DFT results

Experiment gives K2ZnBr4 (P21/m) a volume of 33.26 Å³/atom (291 K, diffraction). According to r²SCAN+rVV10, K2ZnBr4 in P21/m has an atomic volume of 31.9 Å3/atom.

According to r²SCAN+rVV10, Ca6N2Te3 in R-3c has an E_f of -1.58 eV per atom.

At the r²SCAN, averaged at 300 K, over all directions level, lithium niobite in P6_3/mmc, hexagonal shows an average effective mass of holes of 0.72 m_0.

According to r2SCAN meta-GGA, Bi8Sb7AsO32 in P-1, triclinic has an E_f of -1.48 eV per atom.